Ag1 Co2 Cu1 (space group R-3m, No. 166), magnetic configuration: parallel | GGA-PBEsol | atomic volume: 12.4 Å3/atom
Ba1 Pb1 Se6 Ta2 (space group P4/mmm, No. 123) | GGA-PBEsol | atomic volume: 25.4 Å3/atom
Ir7 Nb5 (space group Pmm2, No. 25), biaxial ε<sub>∥</sub> = +1.2%, (001) plane | GGA-PBEsol | atomic volume: 15.5 Å3/atom
HfVO4 (space group I41md), +1.5% uniaxial strain along [100] | GGA-PBEsol | atomic volume: 11.1 Å3/atom
Al1 C2 Ge1 Mo4 (space group P-6m2, No. 187) | HSEsol | atomic volume: 12.9 Å3/atom
MgZrNi4 (space group F-43m) | SevenNet-l3i5 (machine-learned potential) | atomic volume: 13.5 Å3/atom
Au1 Ir3 Y4 (space group P4/mmm, No. 123) | MACE-MPA-0 (machine-learned potential) | atomic volume: 21.1 Å3/atom
C7H6N4S (space group P-1), at 0.5 GPa | PET-OMat-S+D3(BJ) (machine-learned potential) | atomic volume: 10.3 Å3/atom; vs experimental value: C7H6N4S (P-1) at ambient pressure: volume 11.13 Å³/atom (100 K, diffraction)
Pt5CuSi (space group P4/mmm) | r²SCAN | atomic volume: 15.0 Å3/atom
Sr4Ru2CoNiSi4 (space group P1) | GGA-PBEsol | atomic volume: 22.9 Å3/atom
C1 O2 (space group Pbcn, No. 60), pressurized to 1.5 GPa | LDA | atomic volume: 11.4 Å3/atom; vs experimental value: C1 O2 (Pa-3) at ambient pressure: volume 14.82 Å³/atom (150 K, diffraction)
SrSc2S3O (space group Cmc21), +2.25% biaxial strain in the (001) plane | PET-OMat-S+D3(BJ) (machine-learned potential) | atomic volume: 19.5 Å3/atom
SrCu2SnSb2 (space group P-3m1) | GGA-PBEsol | atomic volume: 23.9 Å3/atom
Mg2STe (space group P-4m2) | MS0 | atomic volume: 27.8 Å3/atom
Sn1 Sr3 Te4 (space group Pmm2, No. 25), under uniaxial strain of +2% in the [001] direction | GGA-PBEsol | atomic volume: 35.5 Å3/atom
HfMoTa2Si4 (space group Pmmm) | HSE06 | atomic volume: 15.7 Å3/atom
S5 Se1 Ti3 (space group R3, No. 146) | rev-vdW-DF2 | atomic volume: 19.2 Å3/atom
Cu4 Fe1 S5 (space group I-4, No. 82) | GGA-PBEsol | atomic volume: 16.9 Å3/atom
MgTa2S4 (space group Imm2), at 4 GPa | SevenNet-0 (machine-learned potential) | atomic volume: 17.8 Å3/atom
Hf1 In2 Rh4 Si1 (space group P4/mmm, No. 123), biaxial ε<sub>∥</sub> = +1%, (001) plane | r2SCAN+SOC | atomic volume: 15.7 Å3/atom
Hg2 Mg1 Te4 Zn1 (space group I-42m, No. 121) | GGA-PBEsol | atomic volume: 32.5 Å3/atom
Al2 Hf1 Ni2 Pd2 Ti1 (space group Pmn2<sub>1</sub>, No. 31), biaxial ε<sub>∥</sub> = -1%, (001) plane | PET-MAD-S 1.6 (machine-learned potential) | atomic volume: 14.5 Å3/atom
Au1 Hg1 Y4 (space group P4/mmm, No. 123) | GGA-PBEsol | atomic volume: 26.2 Å3/atom
Au8Ag3 (space group C2/m), +3% biaxial strain in the (001) plane | vdW-DF-cx | atomic volume: 17.3 Å3/atom